compound & space group & system & theory & remark & result & lab value \\
\hline
cubic perovskite CrBaO₃ & - & - & PET-OMat-S (machine-learned potential) & not the ground state & longitudinal sound speed in the polycrystalline material 5.996 km/s; polycrystalline transverse sound velocity 3.198 km/s; Debye temperature Θ_D from the average sound velocity 456.7 K & - \\
HfN & P6₃/mmc, hexagonal & -0.8% [0001] uniaxial strain & DFT-r2SCAN & - & lowest zone-centre optic mode frequency (negative when imaginary) 143.1 1/cm & - \\
AuO₂ & Cmcm, orthorhombic & ε_biax = +1.5% in the (001) plane & DFT (LDA) & doubtful: it relaxed to a cell whose proportions differ from the given one's by over 8% & volume 11.8 Å^3/atom & - \\
ZnMg₂O₃ & P-6m2, hexagonal & ε_biax = +0.5% in the (0001) plane & mBJ & - & calculated electronic band gap 3.83 eV & - \\
WHfO₅ & Pm, monoclinic & - & PET-OMAD-S (machine-learned potential) & - & lowest zone-centre optic mode frequency (negative when imaginary) -79.28 1/cm & - \\
Ti₃SiO₈ & P2/m, monoclinic & ε_biax = -1.2% in the (001) plane & GFN1-xTB (tight binding) & - & hole effective mass m_h* harmonically averaged over directions 0.983 m_0; total energy per atom referenced to zero strain 2.710 meV atom⁻¹; direction-averaged in-plane stress σ_ip (positive for tension) -4.057 GPa & - \\
TiHfPb₂O₆ & P4mm, tetragonal & - & DFT-PBE & - & hole effective mass m_h* harmonically averaged over directions 0.523 m_0 & - \\
CdMgPCl & Pmm2, orthorhombic & - & PET-OMat-S (machine-learned potential) & - & B_0 29 GPa & - \\
Nd2ZnTiO6 & P4/mmm & at 10 GPa & DFT-PBEsol & - & volume 11.1 Å^3/atom & - \\
PtSSe & - & sheet, +3% biaxial strain in its plane & DFT (LDA) & - & calculated minimum direct band gap 1.410 eV & - \\
B1 PbTe & - & - & PET-MAD-S 1.6 (machine-learned potential) & - & longitudinal sound speed in the polycrystalline material 2.877 km/s; polycrystalline transverse sound velocity 1.595 km/s; Debye temperature Θ_D from the average sound velocity 161.5 K & longitudinal speed of sound = 2807 m/s, transverse speed of sound = 1600 m/s, or 1.6 km/s (NaCl type), Debye temperature = 130 K (calorimetric) \\
LiGdOS & P4/nmm & +1% biaxial strain in the (001) plane & DFT-PBE & - & volume 16.4 Å^3/atom & - \\
Zn₂AuV & P4/mmm, tetragonal & - & LDA (VWN) & - & DOS within ~0.2 eV of E_F 0.607 states/eV per atom; average v_F 3.900 10⁵ m/s & - \\
ordered WS₁.₅Se₀.₅ & - & nanosheet & r2SCAN+rVV10 & - & ionization potential 5.78 eV & - \\
Sn₃ZnO₄ & I4mm, tetragonal & - & PBE+U+D3(BJ)-ATM & - & electron effective mass 0.35 m_0 & - \\
zinc blende InAs & F-43m, cubic & - & r2SCAN+D4 & without LO-TO splitting & highest phonon wavenumber at q = 0 (without LO–TO splitting) 213 1/cm & highest zone-centre phonon = 217.3 cm⁻¹ (zinc blende, 300 K, Raman) \\